How well do first-principles methods describe NiAs-type CoS (P63/mmc)?

### Density
| source | value | notes |
|---|---|---|
| r²SCAN+rVV10 | 5.85 g/cm³ | calculated |
| DFT (PBEsol) | 6.351 g/cm³ | calculated |
| DFT (PBE) | 6.07 g/cm³ | calculated |
| DFT (r2SCAN) | 5.78 g/cm³ | calculated |
| experiment | 5.45 g/cm³ | sulfur-rich CoS1+x, x = 0.04-0.13 |
| experiment | 5.95 g/cm³ | - |

### Lattice constant a
| source | value | notes |
|---|---|---|
| DFT (PBEsol) | 3.302 Å | calculated |
| DFT (r2SCAN) | 3.299 Å | calculated |
| experiment | 3.367 Å | NiAs type |
| experiment | 3.385 Å | NiAs type |
| experiment | 3.374 Å | B8 |
| experiment | 3.363 Å | NiAs type |

### Volume
| source | value | notes |
|---|---|---|
| PET-OMat-S (machine-learned potential) | 12.54 Å³/atom | calculated |
| HSE03 | 12.27 Å³/atom | calculated |
| revTPSS | 12.13 Å³/atom | calculated |
| mBEEF | 12.29 Å³/atom | calculated |
| PET-OMAD-S (machine-learned potential) | 11.86 Å³/atom | calculated |
| r²SCAN+rVV10 | 12.21 Å³/atom | calculated |
| DFT (PBE) | 12.45 Å³/atom | calculated |
| DFT (LDA) | 11.65 Å³/atom | calculated |
| TPSS | 12.39 Å³/atom | calculated |
| hybrid DFT (HSE06) | 12.23 Å³/atom | calculated |
| DFT (r2SCAN) | 12.33 Å³/atom | calculated |
| MACE-MPA-0 (machine-learned potential) | 12.33 Å³/atom | calculated |
| SevenNet-0 (machine-learned potential) | 12.51 Å³/atom | calculated |
| DFT (PBEsol) | 11.89 Å³/atom | calculated |
| experiment | 12.66 Å³/atom | diffraction |

### Cohesive energy
| source | value | notes |
|---|---|---|
| DFT (r2SCAN) | 4.21 eV/atom | calculated |
| DFT (PBE) | 4.32 eV/atom | calculated |
| r²SCAN+rVV10 | 4.43 eV/atom | calculated |
| experiment | 4.1 eV per atom | - |
| experiment | 805 kJ/mol, or 4.17 eV per atom | heats of formation |

### Formation energy
| source | value | notes |
|---|---|---|
| DFT (PBEsol) | -0.425 eV/atom | calculated |
| SevenNet-0 (machine-learned potential) | -0.31 eV/atom | calculated |
| DFT (LDA) | -0.564 eV/atom | calculated |
| mBEEF | -0.306 eV/atom | calculated |
| RPA@r²SCAN | -0.355 eV/atom | calculated |
| r²SCAN+rVV10 | -0.401 eV/atom | calculated |
| TPSS | -0.256 eV/atom | calculated |
| DFT (r2SCAN) | -0.371 eV/atom | calculated |
| PET-OMat-S (machine-learned potential) | -0.303 eV/atom | calculated |
| hybrid DFT (HSE06) | -0.255 eV/atom | calculated |
| DFT (PBE) | -0.277 eV/atom | calculated |
| experiment | -82.8 kJ/mol, or -0.429 eV/atom | formation enthalpy |

### Lattice constant c
| source | value | notes |
|---|---|---|
| DFT (r2SCAN) | 5.231 Å | calculated |
| DFT (PBEsol) | 5.029 Å | calculated |
| experiment | 5.188 Å | B8 |
| experiment | 5.16 Å | NiAs type |
| experiment | 5.213 Å | NiAs type |
| experiment | 5.18 Å | NiAs type, composition may deviate from nominal |